With DFT-PBEsol, we obtain for half-Heusler TiPtGe (space group F-43m) (+1.6% biaxial strain in the (001) plane) (remark: doubtful) an average electron effective mass of 0.51 m_0.
Calculations on MgZnSi2O6 (space group Cm) (uniaxially strained by +1% along [010]) with PET-OMat-S (machine-learned potential) yield a mean atomic volume of 11 A^3/atom.
Calculations on HfSeTe (space group C2/m) (uniaxially strained by -1% along [010]) with PBE+D3(BJ) yield a density of states at the Fermi level of 0.156 states/eV per atom, a total energy per atom referenced to zero strain of 0.694 meV per atom and a longitudinal stress in uniaxial tension (+) or compression (−) of -0.774 GPa.
Calculations on VAg3 (space group Pm-3m) with DFT (LDA) yield a DOS within ~0.2 eV of EF of 0.772 states/eV per atom, a Fermi-surface average of vF of 3.255 10⁵ m/s, a spin polarization around the Fermi energy of 32.66 % and a maximum spin magnetic moment on a single atom of 2.623 μB.
Calculations on cubic perovskite PbTiO3 (Pmmm prior to relaxation) with DFT (LDA) yield a mean atomic volume of 12 A^3/atom. Measurements on PbTiO3 (P4mm) find a volume of 12.63 Å³/atom (diffraction).
With DFT-r2SCAN, we obtain for LiGaAs2O7 (space group C2) a calculated energy band gap of 3.5 eV.
With DFT-PBEsol, we obtain for LaAlO3 (space group P3m1) (remark: doubtful) a hole effective mass (harmonic mean over directions) of 1.176 m_0.
Calculations on Sr2SO (space group P4/mmm) with DFT-PBE yield a calculated energy band gap of 2.2 eV.
With DFT-PBEsol, we obtain for Ir4Cd (space group R-3m) (+0.75% (0001) biaxial strain) a DOS within ~0.2 eV of EF of 0.909 states/eV per atom, a total energy per atom referenced to zero strain of 3.205 meV per atom and an average in-plane stress (σxx + σyy)/2 (tensile > 0) of 4.578 GPa.
With DFT-PBEsol, we obtain for perovskite BaZrS3 (space group Pnma) (-1.5% (010) biaxial strain) an a-axis length of 6.976 Å, a b of 10.05 Å, a unit cell dimension c of 6.846 Å, a mass density of 4.495 g/cm³, a ⟨dNN⟩ of 2.633 Å and a shortest Ba–neighbor distance in the first coordination shell of 3.121 Å. In the lab, BaZrS3 (orthorhombic distorted perovskite (GdFeO3 type), Pnma) shows a = 7.053, b = 9.973 Å (powder, Pnma setting, X-ray diffraction, on the paper's own axes).
Calculations on SbGaN2 (space group P-4m2) with WC yield a DOS within ~0.2 eV of EF of 0.383 states/eV per atom and a Fermi-surface average of vF of 4.155 10⁵ m/s.
Calculations on Al2NP (space group R3m) (+2.4% biaxial strain in the (0001) plane) with vdW-DF-cx yield a mean atomic volume of 16 A^3/atom.
Calculations on Se2S (space group C2) (-3% biaxial (001) strain at constant perpendicular cell length) with r2SCAN+rVV10 yield a total energy per atom referenced to zero strain of 5.140 meV per atom and an average in-plane stress (σxx + σyy)/2 (tensile > 0) of -1.028 GPa.
Calculations on Hg2ZnTe3 (space group C2) (-1% (100) biaxial strain) with DFT-PBE yield a mean atomic volume of 31 A^3/atom.
Calculations on tausonite (SrTiO3) (ε = +2% along [001], all other strain components zero) with DFT-r2SCAN (remark: without LO-TO splitting) yield a highest Γ-point phonon frequency of 528 1/cm. In experiments on unstrained SrTiO3 (cubic perovskite, Pm-3m), the highest zone-centre phonon is 546.1 cm⁻¹ (single crystal, 300 K, FTIR reflectivity).
Calculations on IrCo2Ni (space group P21/m) with DFT-PBEsol yield a mean atomic volume of 11 A^3/atom.
With DFT-r2SCAN, we obtain for MoPb2 (space group P6222) a lowest ω_opt(Γ) (< 0 if imaginary) of 46.41 1/cm.
Calculations on Al4PAs2Sb (space group Cm) with PET-OMat-S (machine-learned potential) yield a lowest ω_opt(Γ) (< 0 if imaginary) of 60.61 1/cm.
With GFN1-xTB (tight binding), we obtain for MoSSe (space group P-6m2) (+3% biaxial strain in the (0001) plane) (remark: doubtful: it relaxed to a cell whose proportions differ from the given one's by over 8%) a total energy per atom referenced to zero strain of 17.28 meV per atom and an average in-plane stress (σxx + σyy)/2 (tensile > 0) of 4.635 GPa.
Calculations on VPt2Se4Te2 (space group C2/m) (uniaxially strained by -0.8% along [010]) with PBE+D3(BJ) yield a longest Se–X distance (X = first-shell neighbor) of 2.567 Å and a mean ε_trans of 0.306 %.
Calculations on TaNbCo6 (space group P4/mmm) (uniaxially strained by +0.8% along [001]) with DFT-PBE yield a mean atomic volume of 12 A^3/atom.
With PBE+D3(BJ), we obtain for GaAlAsSb (space group R3m) an average electron effective mass of 0.08 m_0.
With DFT-r2SCAN, we obtain for MgCu2 (space group Fd-3m) (at 20 GPa) a calculated energy band gap of 0.0 eV. Experiment gives MgCu2 (Fd-3m) at ambient pressure a band gap of 0 eV (metallic, no gap).
Calculations on Al2TaBiO8 (space group P2) with PET-OMAD-S (machine-learned potential) yield a mean atomic volume of 10 A^3/atom.